Mg4NiO5 (space group C2/m) / DFT-LDA / largest local magnetic moment (spin contribution) 1.501 Bohr magnetons
Ca2Pt3Sn (space group R-3m), palladium atom occupying a platinum lattice site (Pd(Pt)), 1 of 12 replaced / DFT (PBEsol) / DOS near EF (about ±0.4 eV) 0.441 states/eV per atom
Ga5Al3As8 (space group P-4m2), tellurium atom occupying an arsenic lattice site (Te(As)) (next to 1 Al and 3 Ga), 1 of 32 replaced / DFT-LDA (remark: doubtful: it includes the strain energy of another functional's geometry) / energy of substitution 0.76 eV
WRu3Si2 (space group P4/mmm), neutral ruthenium-site vacancy (V(Ru)) (13-fold site), 24-atom supercell, elemental reference states / r2SCAN meta-GGA (remark: doubtful) / defect formation enthalpy ΔHf 2.73 eV
(010) PdCu5Zn6 surface (space group Cmmm), 11.4 Å thick film / SG4 / E_vac − EF 4.43 eV
(10-10) La4Au2Ag3 surface (space group P-3m1), 8.8 Å thick film / r2SCAN meta-GGA / E_vac − EF 3.01 eV
Cs2PaF7 (space group C2/c), neutral lithium interstitial (Li(i)), 40-atom supercell, elemental reference states / DFT (PBEsol) / defect formation enthalpy ΔHf -0.86 eV
(100) Ag4Zn3 surface (space group I4/mmm), 7.6 Å thick film / HSE06 hybrid DFT / computed band-gap energy 0.00 eV
In2GaBAs4 (space group Pmm2), N substituting for As (next to 2 B), 1 in 16 / HSE06 hybrid DFT (remark: doubtful: it includes the strain energy of another functional's geometry) / energy of substitution 0.58 eV
(11-20) SrLaCu2Sb2 surface (space group P-3m1), 8.8 Å thick film / r2SCAN+SOC (remark: doubtful: it includes the strain energy of another functional's geometry) / surface energy 0.98 J/m^2
Ba3Sr3S2Te2Se2 (space group P2/m) / LDA (VWN) / reciprocal of the direction-averaged inverse hole effective mass 0.425 m_e
Pd13Si2 (space group P-1), bismuth atom occupying a silicon lattice site (Bi(Si)), 1 of 4 replaced / HSE06 hybrid DFT / energy of substitution 1.54 eV
SrCuBi (space group P63/mmc), (11-20) surface, 9.2 Å film / DFT (PBEsol) / surface energy 0.77 J/m^2
RbNaCuP (space group P2_1/m) / MACE-MPA-0 (machine-learned potential) / formation energy from the elements -0.32 eV/atom
(100) CsGaH4 surface (space group Pnma), 4.9 Å thick film / HSE06 hybrid DFT (remark: doubtful: the cells may differ in a second way, such as a distortion that only some of them made, so their differences needn't come from the stated change) / computed band-gap energy 5.94 eV
TiMn2Ga3 (space group Cmmm), (100) surface, 3.8 Å film / DFT (PBEsol) (remark: doubtful) / magnetic moment per atom 0.66 μB per atom
CaMoO4 (space group I41/amd), (110) surface, 5.2 Å film / HSE06 hybrid DFT / surface energy 0.47 J/m^2
Pd2Ni (space group C2/m) / DFT (PBEsol) (remark: without LO-TO splitting) / top zone-centre optical mode 254 cm-1
Hf4GaN2 (space group P2_1/m), neutral nitrogen-on-gallium antisite defect (N(Ga)), 28-atom supercell, elemental reference states / r2SCAN+D3(BJ) (remark: doubtful: it includes the strain energy of another functional's geometry) / defect formation enthalpy ΔHf -1.11 eV
Sn3PtS6Se2 (space group P3m1), neutral sulfur-on-selenium antisite defect (S(Se)) (next to 3 Pt), supercell size: 36 atoms / DD-RSH-CAM / computed widest gap in the density of states around EF 1.274 eV / computed occupied-unoccupied gap 1.274 eV
WFeIr2 (space group P4/mmm), neutral Fe vacancy, 32-atom cell, from the pure elements / DFT (PBEsol) / defect formation enthalpy ΔHf 2.71 eV
Sn2Nb2O7 (space group C2/m), Ga substituting for Sn, 25% Ga / GW (G0W0@HSE06) / computed widest gap in the density of states around EF 2.032 eV / computed occupied-unoccupied gap 2.032 eV [experimental value: undoped Sn2Nb2O7 (Fd-3m): band gap = 2.3 eV (powder, diffuse reflectance absorption edge)]
(010) BaSrCrO4 surface (space group P2_1/m), 5.8 Å thick film / DFT (PBEsol) / largest local magnetic moment (spin contribution) 1.463 Bohr magnetons
ZrNb2Al (space group P4/mmm), neutral native niobium interstitial (Nb(i)), supercell size: 32 atoms / OFR2 / DOS near EF (about ±0.4 eV) 0.797 states/eV per atom